With HSE06, we obtain for AuIn2 in Fm-3m (+0.75% uniaxial strain along [110]) a calculated VBM–CBM gap of 0.00 eV. When unstrained AuIn2 (Fm-3m) is measured, the band gap is 0 eV (a metal, no gap).
With HSE06, we obtain for CaHfPt2 in P4/mmm a calculated VBM–CBM gap of 0.00 eV.
Calculations on ZnTa2O6 in C2/m with HSE06 yield a calculated VBM–CBM gap of 5.63 eV. Measurements on ZnTa2O6 (Pbcn) find a band gap of 4.36 eV.
Calculations on ordered Sc0.75Al0.25N in Cmmm with LDA (remark: doubtful: the gap is so narrow that the bands may be crossed or inverted) yield a calculated VBM–CBM gap of 0.09 eV.
With PBEsol, we obtain for Ta2Nb3V in R-3m a calculated VBM–CBM gap of 0.00 eV.
Calculations on NaYSeTe in I212121 (+1.6% biaxial strain in the (001) plane) with HSE06 yield a calculated VBM–CBM gap of 2.93 eV.
Calculations on Mn2CoGa in F-43m with PBEsol+DMFT yield a calculated VBM–CBM gap of 0.00 eV. In the lab, it shows a band gap of 0 eV (metallic, no gap).
Calculations on AuCuGa2O4 in P-6m2 with DD-r²SCANH yield a calculated VBM–CBM gap of 1.84 eV.
Calculations on CuGeP2 in I-42d with HSE12 yield a calculated VBM–CBM gap of 0.00 eV.
With TPSS, we obtain for HfMnGe in P-62m a calculated VBM–CBM gap of 0.00 eV.
Calculations on Hg4S2SeTe in R3m with r²SCAN yield a calculated VBM–CBM gap of 0.00 eV.
Calculations on Ca4InGa5Si2 in Imm2 with optB86b-vdW yield a calculated VBM–CBM gap of 0.00 eV.
With HSE06, we obtain for CsRbS in R-3m a calculated VBM–CBM gap of 2.88 eV.
Calculations on LuTiGe in P4/nmm with r²SCAN+SOC yield a calculated VBM–CBM gap of 0.00 eV.
With HSE06, we obtain for NiCu2Al in F-43m a calculated VBM–CBM gap of 0.00 eV.
Calculations on ScMoV4 in F-43m with HISS yield a calculated VBM–CBM gap of 0.00 eV.
Calculations on GeAs2Te4 in R-3m (biaxially strained by +2.4% in the (0001) plane) with HSE06 yield a calculated VBM–CBM gap of 0.33 eV.
Calculations on TiSSe in Pnma with r²SCAN (remark: doubtful: the gap is so narrow that the bands may be crossed or inverted) yield a calculated VBM–CBM gap of 0.06 eV.
With PBEsol, we obtain for Al7PAs5Sb in R3m (lattice parameters set to Ga7PAs5Sb values) a calculated VBM–CBM gap of 0.32 eV.
Calculations on La2Ni3Ga in P-6m2 with HISS yield a calculated VBM–CBM gap of 0.00 eV.
With DD-RSH-CAM, we obtain for PdTl2F6 in Fm-3m a calculated VBM–CBM gap of 4.79 eV.
Calculations on ordered SnSe0.5S1.5 in R-3m (biaxially strained by -2.4% in the (0001) plane) with LDA yield a calculated VBM–CBM gap of 0.60 eV.
With M06-2X, we obtain for ordered Ge0.75Si0.25O2 in R-3 (lattice parameters set to Sn3SiO8 values) a calculated VBM–CBM gap of 4.90 eV.
With HSE06, we obtain for TiV2C2 in Immm a calculated VBM–CBM gap of 0.00 eV.
Calculations on 2H-WSe2 (-1% [0001] uniaxial strain) with HSE06+D3(BJ) yield a calculated VBM–CBM gap of 1.43 eV. In the lab, unstrained WSe2 (2H, P63/mmc) shows a band gap of 1.2 eV (bulk, indirect).
With HSE06, we obtain for Bi2O2Se in I4/mmm (under 10 GPa pressure) a calculated VBM–CBM gap of 1.22 eV.
With HSE06, we obtain for ordered Mg0.4Cd0.6Te in R3m a calculated VBM–CBM gap of 2.01 eV. In the lab, Mg0.4Cd0.6Te (alloy, F-43m) shows a band gap of 2.35 eV (film, 5 K).
With revM06, we obtain for NbRhSi in F-43m a calculated VBM–CBM gap of 2.70 eV.
Calculations on ZrNiSi in Pnma (lattice parameters set to ZrPtSi values) with r²SCAN yield a calculated VBM–CBM gap of 0.00 eV.
With LDA, we obtain for MgTiCuZn in F-43m (at 20 GPa) a calculated VBM–CBM gap of 0.00 eV.
Calculations on TiGaAl in P-6m2 with PBEsol+DMFT yield a calculated VBM–CBM gap of 0.00 eV.
Calculations on Al2S2ClBr in Cm (+1.2% biaxial strain in the (010) plane) with HISS yield a calculated VBM–CBM gap of 5.02 eV.